Calculated properties

formula; symmetry; case; functional; remark; result; experimental value
zinc-blende BP; F-43m; (110) surface, 4.8 Å film; HSE06 hybrid DFT; doubtful: the step to a band edge, which was taken from another method's bands, may not hold here; calculated minimum direct band gap 0.938 eV; BP (F-43m): smallest direct gap = 4.25 eV (film, photo- and electroreflectance)
Ge1 Si5; Cm, no. 8; -; r2SCAN meta-GGA; -; "a-axis lattice constant 10.79 Å; lattice constant b 3.855 Å; c-axis lattice parameter 12.72 Å"; -